Calculations on a neutral Se vacancy defect (site 3 of 5) in Cd₃Hg₃Se₅Te (space group P3m1, No. 156) (calculated in a cell of 36 atoms) with DFT-PBEsol yield a mean outward shift of the defect site's first shell of neighbours of -0.203 Å and a largest shift of a host atom of 1.584 Å.
With DFT-PBEsol, we obtain for Ga-site Ge (site 1 of 2) in Ga₂InBAs₄ (space group Pm, No. 6) (on 1 of 8 sublattice sites) a lattice constant a of 6.498 Å, a lattice constant b of 3.881 Å, a lattice constant c of 6.886 Å, a mean distance from the doped site to its 4 nearest neighbours of 2.556 Å and a change in volume per atom of 0.563 %.
With DFT-PBEsol, we obtain for W-site Ta in D019 WIr₃ (space group P6₃/mmc, No. 194) (on 1 of 6 sublattice sites) a substitution energy of -1.36 eV.
Calculations on the (1 1 0) facet of TiTaNbC₃ (space group I4mm, No. 107) (film thickness 4.4 Å) with DFT-PBEsol yield a density of states within about 0.2 eV of the Fermi level of 0.404 states/eV per atom.
Calculations on Ti-site Zr in cubic strontium titanium trioxide (on 1 of 7 sublattice sites) with SevenNet-l3i5 (machine-learned potential) yield a substitution energy of -0.07 eV.
With DFT (LDA), we obtain for the (1 1 0) facet of LT-TiPtGe (film thickness 6.2 Å) a work function of 4.57 eV.
With r²SCAN+D4, we obtain for the (001) surface of orthorhombic InS (space group Pnnm) (5.9 Å film) (remark: doubtful: it includes the strain energy of another functional's geometry) a surface energy of 0.78 J/m².
With HSE06@PBE, we obtain for ordered Mg₀.₅Zn₀.₅O (space group R-3m, No. 166) a calculated widest gap near the Fermi level of 4.469 eV and a calculated gap between filled and empty levels of 4.469 eV. When Mg0.5Zn0.5O (alloy, P63mc) is measured, the band gap is 4.5 eV (film).
With DFT-r2SCAN, we obtain for La₂YAlO₆ (space group P2₁, No. 4) a volume of 15.0 Å³ per atom.
With MACE-MPA-0 (machine-learned potential), we obtain for a nanosheet of Ga₆Te₃Se₂S an energy of mixing from Ga2TeSe and Ga2TeS as such sheets of -0.587 meV/atom.
With DFT-r2SCAN, we obtain for Ge₂BiSbTe₅ (space group Cm, No. 8) a lattice constant a of 13.89 Å, a lattice constant b of 6.131 Å, a lattice constant c of 9.782 Å, a density of 6.241 g/cm³, a mean distance to the nearest neighbour of 2.812 Å and a β of the conventional cell of 134.6 °.
With DFT-PBEsol, we obtain for a neutral Al vacancy defect in NbAl₁₂ (space group Im-3, No. 204) (calculated in a cell of 26 atoms) a mean outward shift of the defect site's first shell of neighbours of -0.010 Å and a largest shift of a host atom of 0.215 Å.
With PBE+D3(BJ), we obtain for In2AlGaSSe3 (space group P3m1) a volume of 25.9 Å³ per atom.
With DFT-PBE, we obtain for ordered CuIn₀.₅Ga₀.₅O₂ (space group P-3m1, No. 164) a formation energy of -1.16 eV per atom.
With PBE+D3(BJ), we obtain for a nanosheet of TeSeO₆ (space group C2, No. 5) (2 monolayers) a calculated smallest direct gap of 2.392 eV.
Calculations on the (10-11) surface of Ge (space group P63/mmc) (9.3 Å film) with DFT-PBE yield a work function of 4.33 eV. In experiments on Ge (Fd-3m), the work function is 4.5 eV (contact potential).
With DFT-PBE, we obtain for LiZn5 (space group P-62m) a volume of 14.6 Å³ per atom.
Calculations on In₄Al₂P₃As₃ (space group Cm, No. 8) with PET-OMat-S+D3(BJ) (machine-learned potential) yield a transverse speed of sound in a polycrystal of 2.608 km/s and an elastic Debye temperature of 296.3 K.
With DFT (LDA), we obtain for the (1 1 0) facet of Ni₃Sn₂Bi₂ (space group C2/m, No. 12) (film thickness 3.9 Å) a calculated band gap of 0.00 eV.
Calculations on ordered Cd₀.₅Mg₀.₂₅Zn₀.₂₅S₀.₇₅Te₀.₂₅ (space group Pm, No. 6) with DFT-HSE06 (remark: doubtful: it includes the strain energy of another functional's geometry) yield an energy of mixing from Cd2Zn2S3Te and Cd2Mg2S3Te in the Pm structure of -21.02 meV/atom.
Calculations on ordered Mg₀.₂₅Zn₀.₇₅O (space group Pm-3m, No. 221) with DFT-PBEsol yield a density of 6.108 g/cm³, a mean distance to the nearest neighbour of 2.130 Å, a lattice constant a of 4.260 Å, a mean distance from Mg to its 6 nearest neighbours of 2.130 Å and a mean distance from Zn to its 6 nearest neighbours of 2.130 Å.
Calculations on ZrSnSi2SO7 (space group Cm) with DFT-r2SCAN yield a hole mass (harmonic mean over directions) of 1.366 m_e and an energy of mixing from Zr2Si2SO7 and Sn2Si2SO7 in the Cm structure of -24.47 meV/atom.
Calculations on the (1 1 0) facet of zinc-blende ZnSe (film thickness 15.9 Å) with PBE+D3 yield an electron affinity of 4.10 eV. As measured, it has an electron affinity of 4.12 eV ((110) face, photoemission ionisation energy minus band gap).
Calculations on HfNb₂Zr₃C₃N₃ (space group P31m, No. 157) with DFT-PBE yield a density of states within about 0.4 eV of the Fermi level of 0.252 states/eV per atom.